LuNaO2 (R-3m), element: Na / PBEsol, harmonic / minimum PBEsol ω_opt at Γ (< 0 if imaginary) 132 cm^-1 / highest Γ-point phonon frequency without LO-TO splitting (PBEsol) 496 cm^-1 / PBEsol frequency of the softest cell-doubling mode (negative values denote imaginary modes) 46 cm^-1 / most negative imaginary-mode wavenumber calculated with the PBEsol functional (0 if none) 0 cm^-1 / upper edge of the PBEsol phonon spectrum 540 cm^-1 / average phonon frequency (PBEsol) 276 cm^-1
As2Ni2Sr (I4/mmm), element: Ni / PBEsol, harmonic / minimum PBEsol ω_opt at Γ (< 0 if imaginary) -27 cm^-1 / highest Γ-point phonon frequency without LO-TO splitting (PBEsol) 237 cm^-1 / PBEsol frequency of the softest cell-doubling mode (negative values denote imaginary modes) -10 cm^-1 / most negative imaginary-mode wavenumber calculated with the PBEsol functional (0 if none) -30 cm^-1 / upper edge of the PBEsol phonon spectrum 237 cm^-1
TaZn2 (Fd-3m), element: Zn / PBEsol, harmonic / minimum PBEsol ω_opt at Γ (< 0 if imaginary) 100 cm^-1 / highest Γ-point phonon frequency without LO-TO splitting (PBEsol) 342 cm^-1 / PBEsol frequency of the softest cell-doubling mode (negative values denote imaginary modes) 98 cm^-1 / most negative imaginary-mode wavenumber calculated with the PBEsol functional (0 if none) 0 cm^-1 / upper edge of the PBEsol phonon spectrum 342 cm^-1 / average phonon frequency (PBEsol) 164 cm^-1
NiSSi (Pca21) / PBEsol, harmonic / minimum PBEsol ω_opt at Γ (< 0 if imaginary) 159 cm^-1 / highest Γ-point phonon frequency without LO-TO splitting (PBEsol) 443 cm^-1 / PBEsol frequency of the softest cell-doubling mode (negative values denote imaginary modes) 99 cm^-1 / most negative imaginary-mode wavenumber calculated with the PBEsol functional (0 if none) 0 cm^-1 / upper edge of the PBEsol phonon spectrum 459 cm^-1 / average phonon frequency (PBEsol) 290 cm^-1
GaLiZn (P-6m2) / PBEsol, harmonic / minimum PBEsol ω_opt at Γ (< 0 if imaginary) 61 cm^-1 / highest Γ-point phonon frequency without LO-TO splitting (PBEsol) 295 cm^-1 / PBEsol frequency of the softest cell-doubling mode (negative values denote imaginary modes) 41 cm^-1 / most negative imaginary-mode wavenumber calculated with the PBEsol functional (0 if none) 0 cm^-1 / upper edge of the PBEsol phonon spectrum 377 cm^-1 / average phonon frequency (PBEsol) 182 cm^-1
GeSnY (Cmcm), element: Sn / PBEsol, harmonic / minimum PBEsol ω_opt at Γ (< 0 if imaginary) 66 cm^-1 / highest Γ-point phonon frequency without LO-TO splitting (PBEsol) 205 cm^-1 / PBEsol frequency of the softest cell-doubling mode (negative values denote imaginary modes) 46 cm^-1 / most negative imaginary-mode wavenumber calculated with the PBEsol functional (0 if none) 0 cm^-1 / upper edge of the PBEsol phonon spectrum 207 cm^-1 / average phonon frequency (PBEsol) 131 cm^-1
3R-CuLaO2, element: Cu / PBEsol, harmonic / minimum PBEsol ω_opt at Γ (< 0 if imaginary) 114 cm^-1 / highest Γ-point phonon frequency without LO-TO splitting (PBEsol) 649 cm^-1 / PBEsol frequency of the softest cell-doubling mode (negative values denote imaginary modes) 20 cm^-1 / most negative imaginary-mode wavenumber calculated with the PBEsol functional (0 if none) 0 cm^-1 / upper edge of the PBEsol phonon spectrum 706 cm^-1 / average phonon frequency (PBEsol) 268 cm^-1; vs measured: highest zone-centre phonon = 652 cm⁻¹ (3-layer polytype, powder, Raman)
AuBeSc (P-62m), element: Au / PBEsol, harmonic / minimum PBEsol ω_opt at Γ (< 0 if imaginary) 75 cm^-1 / highest Γ-point phonon frequency without LO-TO splitting (PBEsol) 418 cm^-1 / PBEsol frequency of the softest cell-doubling mode (negative values denote imaginary modes) -23 cm^-1 / most negative imaginary-mode wavenumber calculated with the PBEsol functional (0 if none) -23 cm^-1 / upper edge of the PBEsol phonon spectrum 433 cm^-1
AuNa2P (Cmcm) / PBEsol, harmonic / minimum PBEsol ω_opt at Γ (< 0 if imaginary) 54 cm^-1 / highest Γ-point phonon frequency without LO-TO splitting (PBEsol) 346 cm^-1 / PBEsol frequency of the softest cell-doubling mode (negative values denote imaginary modes) 33 cm^-1 / most negative imaginary-mode wavenumber calculated with the PBEsol functional (0 if none) 0 cm^-1 / upper edge of the PBEsol phonon spectrum 346 cm^-1 / average phonon frequency (PBEsol) 149 cm^-1
Li8SnSr (R3m), element: Sr / PBEsol, harmonic / minimum PBEsol ω_opt at Γ (< 0 if imaginary) 45 cm^-1 / highest Γ-point phonon frequency without LO-TO splitting (PBEsol) 358 cm^-1 / PBEsol frequency of the softest cell-doubling mode (negative values denote imaginary modes) 26 cm^-1 / most negative imaginary-mode wavenumber calculated with the PBEsol functional (0 if none) 0 cm^-1 / upper edge of the PBEsol phonon spectrum 378 cm^-1 / average phonon frequency (PBEsol) 212 cm^-1
H2SnTa3 (P42/mmc), element: H / PBEsol, harmonic / minimum PBEsol ω_opt at Γ (< 0 if imaginary) 69 cm^-1 / highest Γ-point phonon frequency without LO-TO splitting (PBEsol) 1624 cm^-1 / PBEsol frequency of the softest cell-doubling mode (negative values denote imaginary modes) 45 cm^-1 / most negative imaginary-mode wavenumber calculated with the PBEsol functional (0 if none) 0 cm^-1 / upper edge of the PBEsol phonon spectrum 1624 cm^-1 / average phonon frequency (PBEsol) 525 cm^-1
Ag2Li4Te3 (P-3m1), element: Ag / PBEsol, harmonic / minimum PBEsol ω_opt at Γ (< 0 if imaginary) 26 cm^-1 / highest Γ-point phonon frequency without LO-TO splitting (PBEsol) 337 cm^-1 / PBEsol frequency of the softest cell-doubling mode (negative values denote imaginary modes) -32 cm^-1 / most negative imaginary-mode wavenumber calculated with the PBEsol functional (0 if none) -32 cm^-1 / upper edge of the PBEsol phonon spectrum 360 cm^-1